PbCu₂SiS₄ in I4̄2m | r²SCAN | volumetric mass density: 5.08 g/cm³ | ΔE vs. competing phases: 50 meV atom⁻¹ | cohesive energy: 3.92 eV per atom [experiment: PbCu2SiS4 (α, trigonal): density = 5.0664 g/cm³ (calculated from X-ray cell)]
Ag₆Cr₂O₉ in Fm3̄m | r2SCAN+U | mean atomic volume: 14.2 A^3/atom
BaLaCuO₄ in I4mm, neutral oxygen vacancy (V(O)), O-rich | PBEsol | E_f: 1.11 eV
GaAs, doped with 10^16.95 cm⁻³ Be, grown at 900 °C with anion share 0.4 | VASP (PBEsol with hybrid band edges) | log10 of the hole concentration in cm⁻³: 16.93 | log10 of the compensating charge density in cm⁻³: 14.17 | log10 concentration at the solubility limit (at./cm³): 20.05 | solute supersaturation Δμ: -1.39 eV
cesium magnesium fluoride (CsMgF₃) in R3̄m | r2SCAN+rVV10 | mean atomic volume: 16.8 A^3/atom
ThSi₂N₂ in P3̄m1 | r²SCAN | formation energy from the elements: -1.11 eV per atom
ZrBi in Cmcm, (041)-oriented surface | r²SCAN | surface energy σ: 0.84 J/m2
B1 lutetium nitride | HSE06 | calculated smallest direct gap: 1.58 eV [experiment: smallest direct gap = 1.6 eV (optical interband edge)]
(NH4)2Zn2P6O18·8H2O in P-1 | r2SCAN+rVV10 | formation energy from the elements: -1.51 eV per atom
WS₂:Nb (34% WSe₂, [Nb] = 10^20.55 cm⁻³, growth temperature 1100 °C, anion share 0.72) | Our DFT code (r2SCAN) | log10 of the hole concentration in cm⁻³: 20.55 | log10 concentration at the solubility limit (at./cm³): 20.93 | solute supersaturation Δμ: -0.270 eV
PbF4 in I4/mmm | r²SCAN | mean atomic volume: 14.7 A^3/atom [experiment: volume = 14.48 Å³/atom (diffraction)]
TbFe₂Si₂ in I4/mmm | r²SCAN | mean atomic volume: 15.7 A^3/atom
C incorporated into Al₁₀Ga₂₆N₃₆ | VASP (PBE+U) | energy of the defect level above the VB edge: 1.075 eV | Eb (hole capture): 0.267 eV | log10 of the capture coefficient for holes: -7.46 cm³/s | deep-level transient spectroscopy (DLTS) peak temperature: 498 K
4H polytype of SiC containing 10^20.7 Al atoms/cm³ and 10^19.8 Ge atoms/cm³ as dopants after growth at 2075 °C with anion share 0.9 | VASP (PBEsol with hybrid band edges) | log10 of the hole concentration in cm⁻³: 18.30 | log10 concentration at the solubility limit (at./cm³): 20.19 | solute supersaturation Δμ: 0.383 eV
ScPdSi in Pnma | r²SCAN | formation energy from the elements: -1.01 eV per atom
Ba6Nb2O11 in Cm | r²SCAN | formation energy from the elements: -3.04 eV per atom
TiC on 1.8 nm HfO2 and 0.7 nm SiO2, oxygen plane with 2 C, contact plane with 4 Al | Our DFT code (LDA) | threshold voltage: -0.670 V | log₁₀ of the gate current density Jg: 0.253 A/cm² | channel sheet carrier density: 22.8 10¹²/cm² | EWF: 3.53 eV | W_sep: 6.42 J/m2
SrMo₂N₃ in R3̄m | a learned potential, which relaxed it where DFT didn't | volume of the structure optimised with an ML potential alone: 11.31 A^3/atom | formation energy from geometry optimization with a machine learning interatomic potential alone: -0.480 eV per atom | E_hull (ML potential only, no DFT relaxation): 208 meV atom⁻¹
TlZnGaS₄ in I4̄ | r2SCAN+rVV10 | net magnetic moment μ: 0.00 Bohr magnetons per atom
CdSnCl₆ in R3̄, (0001)-oriented surface, another cut | r2SCAN+rVV10 (remark: may be polar) | surface energy σ: 0.70 J/m2
NaAlO2 in P41212 | r²SCAN | volumetric mass density: 2.74 g/cm³ | ΔE vs. competing phases: -103 meV atom⁻¹ | cohesive energy: 5.40 eV per atom [experiment: NaAlO2 (Pna21): density = 2.69 g/cm³]
20 µm thick 2H-C with a doping concentration of 4×10¹⁵ cm⁻³ | Golden-rule ionisation rates on PBE orbitals with energies corrected to HSE06 | minimum hole energy for impact ionisation: 7.91 eV
antiperovskite lithium oxybromide | r²SCAN | EST(h⁺): 0.58 eV | depth of the in-gap state of the self-trapped hole: 1.76 eV
SiO2: α-quartz with 2 F and 2 H added, and 1 O removed, in charge state +2, structure 8dd444 | Our DFT code (PBEsol) | E_rel (start = 0): -0.29 eV
Ra₂Sc₂O₅ in Pbcm, no spin | r²SCAN | mean atomic volume: 16.9 A^3/atom
Ba2ThO4 in Pbam | PBEsol | formation energy from the elements: -3.20 eV per atom
TaZnB₄ in P6/mmm | PBE | formation energy from the elements: -0.18 eV per atom
CsRh2Pb2 in I4/mmm | PBE | net magnetic moment μ: 0.00 Bohr magnetons per atom
InAlS3 in Cmc21, (010) surface | r2SCAN+rVV10 | IP: 7.16 eV
TlGeF₇ in P2/m | r2SCAN+rVV10 | net magnetic moment μ: 0.00 Bohr magnetons per atom
wurtsalt ZnZrN2 in P3m1, (11-20) surface | HSE06, with the vacuum from r2SCAN+rVV10 | HSE06 ionization potential: 4.66 eV | depth of the HSE06 conduction band edge below the vacuum level at the most stable surface: 1.38 eV
Sc₄Ru₇Ge₆ in Im3̄m | r²SCAN | formation energy from the elements: -0.65 eV per atom